Calculated properties

Q: What does r2SCAN, of the electrons alone, at long wavelengths give for VCoGe (space group F-43m)?
A: The birefringence is 0.000 and the refractive index is 4.994.

Task: estimate the HSE06, on the structure from r2SCAN, of the electrons alone, at long wavelengths result for rhombohedral BiFeO3.
Answer: birefringence 0.135 and refractive index 2.512
When BiFeO3 (R3c) is measured, the size of the birefringence is 0.34 (at 550 nm, optically negative, 297 K, retardation measured on an oblique cut). When BiFeO3 (rhombohedral perovskite, R3c) is measured, the refractive index is 2.6 (at 445 nm, 298 K, approximate peak value, sol-gel film on Si, trace Bi2Fe4O9, spectroscopic ellipsometry).

Task: estimate the HSEsol, of the electrons alone, at long wavelengths result for Cu2Ga2STe3 (space group C2).
Answer: birefringence 0.029 and refractive index 2.991

Q: What does r2SCANh, of the electrons alone, at long wavelengths give for Li3O4Sb (space group P2/c)?
A: The birefringence is 0.102 and the refractive index is 1.782.